First-principles data

## Ga6TeS2Se3, 2D sheet
r²SCAN results
remark: doubtful
conduction band minimum below the vacuum level: 3.63 eV

## Bi2Sb2SeTe5 (Cm), neutral Sb monovacancy (next to 3 Se and 3 Te), supercell size: 30 atoms
r²SCAN+rVV10 results
remark: doubtful
total spin magnetic moment of the cell: 0.013 μB
largest single-site spin moment (m_max): 0.001 μB

## TiNb2MoN4 (P3m1), neutral Mo-on-Nb antisite (site 2 of 2), 32-atom cell, from the pure elements
GGA-PBE results
formation energy E_f: 1.05 eV

## ZrVS4 (P-6m2), As on the S site (next to 3 Zr), doped at 1 in 16, biaxially strained by +1% in the (0001) plane
PBE+D3(BJ) results
unit-cell edge length a: 3.390 Å
length of lattice vector c: 11.55 Å
average bond length at the dopant site (3 nearest neighbors): 2.781 Å
atomic volume change ΔΩ/Ω0: -0.805 %

## YScInN3 (Imm2), (010) slab, 4.7 Å thick
GGA-PBE results
valence band maximum below the vacuum level: 3.85 eV

## rock-salt ZrC (Fm-3m), (001) surface, 7.1 Å film
GGA-PBE results
nearest-neighbor distance averaged over all atoms: 2.293 Å
film thickness measured between the outermost atomic centers: 4.645 Å
minimum atomic pair distance r_min: 2.263 Å

## Si6As5P, 2D sheet
PET-OMAD-S (machine-learned potential) results
enthalpy of mixing from the two-dimensional end members SiP and SiAs of the same structure type: 2.040 meV/atom

## monoclinic ZrO2 (P2_1/c)
HSE results
calculated band gap: 5.19 eV
measured: band gap = 5.5 eV

## Zn2SnSiO6 (P2_1/c), Al on the Si site, sublattice concentration 1/4
GGA-PBEsol results
unit-cell edge length a: 5.071 Å
lattice parameter b: 5.145 Å
length of lattice vector c: 8.994 Å
average bond length at the dopant site (6 nearest neighbors): 1.898 Å
atomic volume change ΔΩ/Ω0: 1.137 %

## IrCo (C2/m), (001) slab, 17.3 Å thick
MACE-MPA-0 (machine-learned potential) results
surface energy: 2.75 J m-2

## 4H-SnSe2, 2D sheet, 1 ML
HSE results
valence band maximum below the vacuum level: 6.51 eV

## In6AlP2As5 (Cm), Pb substituting for In (site 1 of 6), 16.7% Pb
GGA-PBEsol results
unit-cell edge length a: 18.62 Å
lattice parameter b: 4.237 Å
length of lattice vector c: 10.47 Å
average bond length at the dopant site (4 nearest neighbors): 2.764 Å
atomic volume change ΔΩ/Ω0: 3.178 %

## SnZnSSe (R3m), 2D sheet, 1 ML
HSE06@PBE results
remark: doubtful
valence band maximum below the vacuum level: 6.13 eV

## WMoSi2 (P-3m1), (10-10) slab, 5.4 Å thick
r²SCAN+rVV10 results
remark: doubtful: it includes the strain energy of another functional's geometry
surface energy: 2.41 J m-2

## Ti3TaAl8 (Cm), neutral Al vacancy (site 1 of 5), 24-atom cell, from the pure elements
PET-MAD-S 1.6 (machine-learned potential) results
formation energy E_f: 1.71 eV

## SrAl4 (I4/mmm), (100) surface, 6.7 Å film
GGA-PBE results
vacuum work function: 3.88 eV
measured: SrAl4 (body-centred tetragonal, I4/mmm): work function = 3.05 eV (film, (001) face, UPS secondary electron cutoff)